First-principles data

compound  space group  case  functional  cell volume per atom [A^3/atom]  observed
ScHfZr$_2$  P4/mmm  -  PBEsol+SOC  22.1  -
Al$_3$P$_2$As  I-4m2  biaxial ε$_∥$ = +2%, (001) plane  GFN1-xTB (tight binding)  21.8  -
SrRh$_2$B$_2$N  I4/mmm  -  MS2  12.5  -
In$_3$PBi$_2$  P3m1  -  PBEsol  33.4  -
RbH  P6$_3$/mmc  -  optB88-vdW  24.3  RbH (Fm-3m): volume 27.50 Å³/atom (diffraction)
Hg$_3$ZnSeTe$_3$  R3m  -  PET-OMAD-S (machine-learned potential)  31.5  -
KBaBiWO$_6$  F-43m  -  r2SCAN  15.4  -
MgCdSe$_2$  R3m  ε_[0001] = -1.2%, uniaxial  SevenNet-0 (machine-learned potential)  28.3  -
ScSnTe  P4/nmm  at 1 GPa  r2SCAN+SOC  24.9  -
TaPd$_2$  I4/mmm  -  HSE06  15.7  TaPd2 (Immm): volume 15.36 Å³/atom (diffraction)
InGaMo$_2$O$_8$  P-3m1  -  r2SCAN  16.7  -
PdB  I4/mmm  -  r2SCAN  13.4  -
InAl$_2$N$_3$  Imm2  biaxial ε$_∥$ = +1.2%, (001) plane  r2SCAN  12.0  -
spinel CdIn$_2$O$_4$  Fd-3m  ε_[001] = -0.5%, uniaxial  HSE06  13.8  unstrained CdIn2O4 (Fd-3m): volume 13.75 Å³/atom (diffraction)
CaMg3Bi2N6  P1  -  r2SCAN  15.3  -
CsRbNa$_2$S$_2$  P4mm  -  M06-SX  29.4  -